Computed values

## YZrCo6 in R3m
GGA-PBE results
magnetic moment: 0.80 μB per atom

## Ta in Im-3m, pressurized to 5 GPa
GGA-PBE results
lattice constant a: 3.292 Å
density: 16.85 g/cm³
mean distance to the nearest neighbour: 2.851 Å
shortest distance from Ta to its first shell of neighbours: 2.851 Å
longest distance from Ta to its first shell of neighbours: 2.851 Å
change in volume: -2.424 %
lab value: Ta (Im-3m) at ambient pressure: a = 3.296 Å (single crystal, native mineral grains, possibly impure), density 16600 kg/m³ (at STP)

## AuAgSn3 in C2
GGA-PBE results
remark: doubtful: it includes the strain energy of another functional's geometry
formation energy: 0.02 eV per atom

## Hf3SnSSe7, nanosheet
HSE03 results
calculated smallest direct gap: 1.341 eV

## AlV in P4/mmm
GGA-PBE results
density of states within about 0.2 eV of the Fermi level: 0.734 states/eV per atom
mean Fermi velocity: 3.590 10⁵ m/s
elastic constant C11: 310.8 GPa
elastic constant C12: 27.43 GPa
elastic constant C13: 96.25 GPa
elastic constant C33: 235.2 GPa

## TiW2NbS8 in P3m1, ε_biax = -2% in the (0001) plane
PBE+D3(BJ) results
density of states within about 0.4 eV of the Fermi level: 0.292 states/eV per atom
energy relative to the unstrained cell: 12.63 meV/atom
mean in-plane stress, positive in tension: -5.607 GPa

## ordered W0.25Mo0.75Te2 in Pmm2, ε_biax = -1.6% in the (010) plane
GGA-PBE results
calculated smallest direct gap: 0.723 eV

## Hf3VO8 in P-4m2
PET-OMat-S (machine-learned potential) results
volume: 10.9 Å³ per atom

## ordered Hf0.5Zr0.5N in P-6m2, ε_biax = -1.5% in the (0001) plane
PET-MAD-S 1.6 (machine-learned potential) results
volume: 11.5 Å³ per atom

## TiSiO4 in I-4
optB88-vdW results
remark: doubtful: it relaxed to a cell whose proportions differ from the given one's by over 8%
hole mass (harmonic mean over directions): 3.211 m_e
shear modulus (Hill average): 9.89 GPa
Young's modulus (Hill average): 23.59 GPa
elastic constant C11: 34.22 GPa
elastic constant C12: -13.28 GPa

## SnO2 in P63/mmc
r²SCAN results
volume: 28.8 Å³ per atom
lab value: SnO2 (P42/mnm): volume 11.91 Å³/atom (diffraction)

## ordered Si0.5Sn0.5 in P63mc, ε_biax = +0.5% in the (0001) plane
GGA-PBE results
lattice constant a: 4.297 Å
lattice constant c: 7.029 Å
density: 4.337 g/cm³
mean distance to the nearest neighbour: 2.631 Å
shortest distance from Si to its first shell of neighbours: 2.631 Å
longest distance from Si to its first shell of neighbours: 2.638 Å

## TaNbO5 in P21/m
MACE-MPA-0 (machine-learned potential) results
formation energy: -2.88 eV per atom

## Ta3SbN4O4 in Cm
GGA-PBEsol results
formation energy: -1.59 eV per atom

## Cs3BrI2 in C2/m, pressurized to 3 GPa
PBE0@PBE results
calculated smallest direct gap: 5.612 eV

## ZrSiO4 in I-4m2
r²SCAN+rVV10 results
elastic constant C13: 160.8 GPa
elastic constant C33: 337.5 GPa
elastic constant C44: 41.51 GPa
Poisson's ratio (Hill average): 0.365
longitudinal speed of sound in a polycrystal: 8.149 km/s
transverse speed of sound in a polycrystal: 3.757 km/s
lab value: ZrSiO4 (phase not stated): Poisson's ratio 0.25 (298 K); ZrSiO4 (zircon (metamict)): transverse speed of sound 4.086 km/s (298 K, metamict, radiation-damaged; Hill average, ultrasonic pulse); ZrSiO4 (zircon, metamict): longitudinal speed of sound 8.308 km/s (single crystal, 298 K, metamict (radiation-damaged), Hill average from single-crystal elastic constants, ultrasonic pulse)